PBEsol+D3(BJ) run on Ga3Al2P2As3 (Imm2), (100) surface, 4.0 Å film finished: E_vac − E_CBM = 3.73 eV
r²SCAN run on Na3LiAl4O8 (#5), V_Na (q = 0) (site 2 of 2), 32-atom cell finished: net spin magnetisation per cell = 1 μB, maximum local spin moment = 0.137 μB
PBE run on HfCo2Si (110) surface (#123), 7.9 Å film finished: work function Φ = 3.92 eV
r²SCAN run on KCNS (#57) finished: unit cell dimension a = 6.700 Å, unit-cell parameter b = 6.662 Å, unit-cell parameter c = 7.515 Å; vs expt.: a = 6.66, b = 6.635, c = 7.58 Å (diffraction, on the paper's own axes)
AM05 run on Y2Hf2O7 (yttrium hafnate) (#12) finished: cell volume per atom = 16.0 A^3/atom
PBE run on ZrNF (zirconium nitride fluoride) (#216), (110) surface, 3.6 Å film finished: E_vac − E_CBM = 2.08 eV
PBE+D3(BJ) run on TaWS4 (Cm), sheet, 1 layer finished: ⟨dNN⟩ = 2.427 Å, thickness t measured between outermost atomic centres = 3.143 Å, unit cell dimension a = 3.246 Å, unit-cell parameter b = 5.632 Å
HSE06 run on SiO2 (silica), (100)-oriented film, about 8 Å thick finished: VBM depth below vacuum = 9.40 eV